Calculated properties

NiRh2S4 in C2/m; r2SCAN; bulk modulus 93 GPa
GaMoO4 in I4_1md; r2SCAN+U; bulk modulus 221 GPa
alpha-manganese sulfide; r2SCAN; bulk modulus 84 GPa; vs experiment: bulk modulus = 74 GPa (powder, X-ray diffraction in a diamond anvil cell)
HfTaC2 in R-3m; r2SCAN; bulk modulus 294 GPa
Tm2Mn12InSn11 in P-6m2; r2SCAN; bulk modulus 61 GPa
AgMnAs2O7 in P2_1/c; r2SCAN+U; bulk modulus 73 GPa
alpha-zinc pyrovanadate; r2SCAN; bulk modulus 62 GPa; vs experiment: bulk modulus = 58 GPa (powder, synchrotron XRD under pressure)
Ti3Mo3B4 in Amm2; r2SCAN; bulk modulus 254 GPa
BaO3 in Aea2; r2SCAN; bulk modulus 54 GPa
BaAg2O2 in I4_1/amd; r2SCAN; bulk modulus 67 GPa
Lu2BeSi in P2_1/m, no spin; r2SCAN; bulk modulus 83 GPa
CsN2 in Immm; r2SCAN; bulk modulus 16 GPa